Calculated properties

Compound	Symmetry	Theory	Result	expt.
copper oxychloride	P2_1/c, no. 14	r²SCAN	atomic volume 10.5 Å3/atom	volume = 10.45 Å³/atom (diffraction)
AlCrIrO6	P4_2nm, no. 102	r2SCAN+U	Al–O nearest-neighbor distance 1.88 angstrom; Cr–O nearest-neighbor distance 1.91 angstrom; Ir–O nearest-neighbor distance 1.91 angstrom	-
RuOF2	P2_1/c, no. 14	HSE06	theoretical direct band gap 2.13 eV	-
CaF2-type PtGa2	-	r²SCAN	N_5d(EF) of Pt in states/(eV·Pt atom) 0.22; N_4s(EF) of Ga in states/(eV·Ga atom) 0.065; N_4p(EF) of Ga in states/(eV·Ga atom) 0.32	-
TmCr2Si2	I4/mmm, no. 139	r²SCAN	Vzz at the Cr nucleus 2.44 ×10²¹ V/m²; EFG asymmetry parameter η at the Cr site 0.00; magnitude of the Cr quadrupole coupling constant 8.84 MHz; highest pure quadrupole resonance frequency of chromium 4.42 MHz; Vzz at the Si nucleus 1.59 ×10²¹ V/m²; EFG asymmetry parameter η at the Si site 0.00	-
CuAl	P4/mmm, no. 123	r²SCAN	electronic DOS at the Fermi energy 0.27 per eV per atom	-
MnAs4S7	C2/m, no. 12	r2SCAN+rVV10	C11 86.4 GPa; C12 37.7 GPa; C13 11.4 GPa; C22 124 GPa; C23 14.1 GPa; C33 38.4 GPa	-
PbTa4O11	R32, no. 155	r2SCAN + SOC	energy separation of the spin-split valence bands 0.00 meV; CB spin splitting 15 meV; linear spin-splitting coefficient of the conduction band 0.18 eV Å	-